First-principles data

When Mn$_3$KO$_6$ (Cmcm) is calculated with r2SCAN+U, the theoretical density is 3.52 g/cc.
We ran HSE on cotunnite-type SrH$_2$ and found that its computed band gap E$_g$ is 4.2 eV.
When AlLuO$_3$ (R-3) is calculated with HSE, the computed min. direct gap is 6.44 eV, the theoretical density is 7.37 g/cc and the energy above the convex hull of competing phases is 26 meV per atom. Experiment gives AlLuO3 (perovskite, Pnma) a density of 8.34 g/cm³ (single crystal).
We ran HSE on AuCs$_3$F$_4$ (Pm-3m) and found that its computed band gap E$_g$ is 2.2 eV.
We ran r²SCAN on WVC$_2$ (P-6m2) and found that its net magnetic moment μ is 0.0 Bohr magnetons per atom.
We ran r2SCAN+rVV10 on Be$_4$CsSbAs$_2$ (P4/mmm) and found that its formation energy per atom is -0.2 eV/atom.
When Si8SbAs (R3m) is calculated with r2SCAN+rVV10, the formation energy per atom is 0.0 eV/atom.
When CsFr$_2$Te$_2$ (Pnma) is calculated with r2SCAN+rVV10, the net magnetic moment μ is 0.0 Bohr magnetons per atom.
We ran HSEsol on ZnAl2Se4 (Pmm2) and found that its atomic volume is 24 Å3/atom. Measurements on ZnAl2Se4 (I-4) find a volume of 23.58 Å³/atom (diffraction).
When InAuTb (P-62m) is calculated with r²SCAN (remark: 4f moments left out), the net magnetic moment μ is 0.0 Bohr magnetons per atom.
When VMgB$_4$ (Immm) (treated as non-magnetic) is calculated with r²SCAN, the atomic volume is 8 Å3/atom.
When VF4 (P21/c) is calculated with r²SCAN, the theoretical density is 3.30 g/cc, the energy above the convex hull of competing phases is -30 meV per atom and the crystal binding energy relative to isolated atoms is 4.74 eV/atom. In the lab, it shows a density of 3.15 g/cm³ (293 K, pyknometry) and a cohesive energy of 4.63 eV per atom (heats of formation).
When Na3Cu2OsO6 (C2/m) is calculated with r²SCAN, the formation energy per atom is -1.3 eV/atom.
We ran r²SCAN on ThPa8Co6 (R-3) and found that its net magnetic moment μ is 0.0 Bohr magnetons per atom.
We ran r2SCAN+rVV10 on Gd$_2$OSe$_2$ (Pnma) and found that its atomic volume is 22 Å3/atom. When it is measured, the volume is 22.22 Å³/atom (153 K, diffraction).
We ran r2SCAN+rVV10 on FeAgRb$_2$Cl$_6$ (I4/m) and found that its theoretical density is 3.57 g/cc, its energy above the convex hull of competing phases is -25 meV per atom and its crystal binding energy relative to isolated atoms is 3.35 eV/atom.
We ran r2SCAN+rVV10 on Sn3Ge2Br8 (P-3m1) and found that its atomic volume is 33 Å3/atom.
We ran r2SCAN+D4 on C$_5$H$_2$NBr$_3$Cl$_2$ (P1) (treated as non-magnetic) and found that its formation energy per atom is 0.1 eV/atom.
When ScI$_3$ (P6$_3$/mmc) is calculated with HSE06+D3, the formation energy per atom is -1.3 eV/atom. As measured, ScI3 (FeCl3 type, R-3) has a formation enthalpy of -552 kJ/mol (298 K).
We ran r²SCAN on CuHfGe$_2$ (P4/nmm) and found that its theoretical density is 9.96 g/cc, its energy above the convex hull of competing phases is -3 meV per atom, its crystal binding energy relative to isolated atoms is 4.92 eV/atom and its DOS at the Fermi level is 0.36 per eV per atom.
When NiCo$_3$Mn$_2$Si$_2$ (P-4m2) is calculated with r²SCAN, the atomic volume is 11 Å3/atom.
We ran r2SCAN+rVV10 on SbAsF8 (P21/m) and found that its computed band gap E$_g$ is 4.5 eV.
We ran r²SCAN on Tl$_2$GeO$_3$ (Pnma) and found that its theoretical density is 7.75 g/cc and its crystal binding energy relative to isolated atoms is 4.07 eV/atom.
When AgCo(SO4)2 (P-1) is calculated with r2SCAN+U, the net magnetic moment μ is 0.0 Bohr magnetons per atom.